First-principles data

- CaF2-type Ga2Pt, +2% biaxial strain in the (110) plane, other dimensions held: PBE (remark: doubtful) E_strained − E_unstrained 10.56 meV per atom
- YB6 (yttrium hexaboride) (No. 221), at 2.5 GPa: AM05 electronic DOS in a window of about ±0.2 eV centered on the Fermi energy 0.119 states/eV per atom
- rock-salt barium telluride (No. 225): LDA bulk modulus B0 36 GPa [measured: bulk modulus 35.8 GPa]
- B2 cobalt aluminide, +1.6% biaxial strain in the (001) plane, other dimensions held: PBE ab-plane ρ × λ 16.55 10⁻¹⁶ Ω m², (ρλ)_c 18.99 10⁻¹⁶ Ω m², E_strained − E_unstrained 7.200 meV per atom, mean in-plane normal stress in the tension-positive convention 6.096 GPa
- L11 CuPt, at 6 GPa: r2SCAN ΔV/V0 -2.543 %
- WNbSi4 (tungsten niobium silicide) (No. 123): PET-OMAD-S (machine-learned potential) bulk modulus B0 185 GPa
- Ti-Ta-W compound TiTaW2 (No. 35): r2SCAN heat of formation 0.01 eV/atom
- ZrTiSi (R3m): PBEsol heat of formation -0.29 eV/atom
- TlLi2Sb (thallium lithium antimonide) (No. 225): r2SCAN heat of formation -0.49 eV/atom
- BaAlGe (barium aluminum germanide) (No. 187): PBEsol orientationally averaged ρλ figure of merit 20.45 10⁻¹⁶ Ω m², ab-plane ρ × λ 16.62 10⁻¹⁶ Ω m², (ρλ)_c 37.88 10⁻¹⁶ Ω m², Hill-averaged Poisson ratio 0.196, longitudinal acoustic velocity (polycrystalline average) 4.487 km s⁻¹, shear sound speed (polycrystalline) 2.758 km s⁻¹
- Ti-Ag-Al compound TiAgAl2 (No. 123): PBEsol c13 92.64 GPa, c33 164.4 GPa, c44 82.19 GPa, direction-averaged ωp 4.396 eV, in-plane Drude plasma frequency 4.005 eV, free-carrier plasma energy in the c direction 5.089 eV
- Ti-Pt-Al compound Ti2PtAl (No. 156): PET-MAD-S 1.6 (machine-learned potential) bulk modulus B0 129 GPa
- cubic calcium fluoride, at 4 GPa: GW (G0W0 from PBE) theoretical smallest direct gap 11.19 eV [measured: CaF2 (fluorite, Fm-3m) at ambient pressure: smallest direct gap 11.7 eV (single crystal, Γ15-Γ1 interband transition, above exciton peak, reflection spectra)]
- zinc-blende ZnO, +2.25% biaxial strain in the (001) plane: RPBE E_strained − E_unstrained 3.691 meV per atom, mean in-plane normal stress in the tension-positive convention 2.086 GPa
- Zr2TaC3 (zirconium tantalum carbide) (No. 139): PET-OMAD-S (machine-learned potential) c44 125.2 GPa, Hill-averaged Poisson ratio 0.223, longitudinal acoustic velocity (polycrystalline average) 6.976 km s⁻¹, shear sound speed (polycrystalline) 4.163 km s⁻¹, Debye characteristic temperature from elastic data 598.8 K
- Pt2Mo-type Ni2V: PET-OMAD-S (machine-learned potential) average volume per atom 11.0 Å³/atom [measured: volume 11.57 Å³/atom (diffraction)]